Calculated properties

When Lu2CCl2 (R-3m) (under an applied pressure of 2 GPa) is calculated with HSE06+D3, the lattice constant a is 3.577 Å, the lattice constant c is 26.61 Å, the density is 7.313 g/cm³, the mean distance to the nearest neighbour is 2.536 Å, the shortest distance from Cl to its first shell of neighbours is 2.686 Å and the longest distance from Cl to its first shell of neighbours is 2.686 Å. When Lu2CCl2 (3R, R-3m) at ambient pressure is measured, a = 3.602, c = 27.16 Å.

When C34H20F4O2 (P-1) is calculated with r²SCAN+D3(BJ), the lattice constant a is 6.026 Å, the lattice constant b is 9.177 Å, the lattice constant c is 11.52 Å, the density is 1.527 g/cm³, the mean distance to the nearest neighbour is 1.176 Å and the shortest distance from C to its first shell of neighbours is 1.077 Å. In experiments on it, a = 6.081, b = 9.267 Å (single crystal, 93.1 K, single-crystal X-ray diffraction, on the paper's own axes).

We ran PBE+U on Gd6CoPt7 (R-3) and found that its lattice constant a is 13.37 Å and its lattice constant c is 5.758 Å.

We ran r2SCAN meta-GGA on Ga4NAs2Sb (R3m) and found that its lattice constant a is 3.906 Å, its lattice constant c is 38.69 Å, its density is 5.503 g/cm³ and its mean distance to the nearest neighbour is 2.295 Å.

When TiZrPtS6 (P3m1) is calculated with r²SCAN+D3(BJ), the lattice constant a is 3.543 Å, the lattice constant c is 16.70 Å, the density is 4.816 g/cm³, the mean distance to the nearest neighbour is 2.457 Å, the shortest distance from Ti to its first shell of neighbours is 2.450 Å and the longest distance from Ti to its first shell of neighbours is 2.451 Å.

We ran r2SCAN meta-GGA on Hf2Nb2WC5 (R3m) (under an applied pressure of 1.5 GPa) and found that its lattice constant a is 3.187 Å, its lattice constant c is 78.00 Å, its density is 11.43 g/cm³, its mean distance to the nearest neighbour is 2.239 Å, its shortest distance from Nb to its first shell of neighbours is 2.224 Å and its longest distance from Nb to its first shell of neighbours is 2.267 Å.

When MgIn2 (I4/mmm) (+1.5% uniaxial strain along [110]) is calculated with DFT (PBEsol), the lattice constant a is 3.290 Å, the lattice constant c is 13.05 Å, the density is 5.973 g/cm³, the mean distance to the nearest neighbour is 3.121 Å, the shortest distance from In to its first shell of neighbours is 3.121 Å and the longest distance from In to its first shell of neighbours is 3.290 Å.

We ran r2SCAN meta-GGA on Ti2GaC MAX phase (P63/mmc) ((11-20) in-plane biaxial strain of +1.5%) and found that its lattice constant a is 3.101 Å, its lattice constant c is 13.56 Å, its density is 5.274 g/cm³, its mean distance to the nearest neighbour is 2.300 Å, its shortest distance from C to its first shell of neighbours is 2.113 Å and its longest distance from C to its first shell of neighbours is 2.133 Å. Experimentally, unstrained Ti2GaC (MAX phase, P63/mmc) has a = 3.07, c = 13.52 Å.

When RuSnPb (Ima2) is calculated with DFT (PBEsol), the lattice constant a is 5.786 Å, the lattice constant b is 6.492 Å, the lattice constant c is 6.470 Å, the density is 11.67 g/cm³ and the mean distance to the nearest neighbour is 2.797 Å.

When As3N5 (C2/c) (under an applied pressure of 15 GPa) is calculated with r2SCAN meta-GGA, the lattice constant a is 9.326 Å, the lattice constant b is 5.180 Å, the lattice constant c is 8.888 Å, the density is 5.196 g/cm³, the mean distance to the nearest neighbour is 1.735 Å and the shortest distance from As to its first shell of neighbours is 1.645 Å.

When Pd2Co3Ni2 (R3m) ((11-20) in-plane biaxial strain of -3%) is calculated with DFT (PBEsol), the lattice constant a is 2.534 Å, the lattice constant c is 42.02 Å, the density is 10.52 g/cm³, the mean distance to the nearest neighbour is 2.416 Å, the shortest distance from Co to its first shell of neighbours is 2.355 Å and the longest distance from Co to its first shell of neighbours is 2.645 Å.

When VW2Si6 (Immm) is calculated with r2SCAN meta-GGA, the lattice constant a is 3.189 Å, the lattice constant b is 7.786 Å, the lattice constant c is 9.534 Å, the density is 8.238 g/cm³, the mean distance to the nearest neighbour is 2.563 Å and the shortest distance from V to its first shell of neighbours is 2.564 Å.